crystal; symmetry; case; expt.; functional; volume [Å³ per atom]
B1 lead(II) sulfide; -; -; volume = 26.06 Å³/atom (250 K, diffraction); DFT (PBE); 27.1
ordered Ga0.8Al0.2Sb; I-4; -; -; DFT (PBEsol); 28.7
ScGaO3; Pnma; +0.75% uniaxial strain along [001]; -; DFT (PBE); 10.4
GeSi2; C2/m; +1.5% biaxial strain in the (001) plane; -; DFT (PBEsol); 21.4
ordered BiSbSe1.5Te1.5; Cm; -; -; PBE+D3(BJ); 29.9
CrMg2MoO8; Amm2; -0.75% uniaxial strain along [100]; -; LDA+U; 12.1
ordered CdS0.5Se0.5; P4/nmm; -; -; DFT-LDA; 20.7
La3Sn; Pm-3m; -; volume = 33.65 Å³/atom (diffraction); PET-OMAD-S (machine-learned potential); 30.2
half-Heusler MnPtSb; -; -; volume = 19.96 Å³/atom (diffraction); SevenNet-l3i5 (machine-learned potential); 20.2
F6NNa; Fm-3m; -; -; DFT (PBE); 15.4
KBiV2O7; Pmc21; -; -; PBE+U; 13.6
SbW; P-6m2; at 10 GPa; -; DFT (PBE); 18.2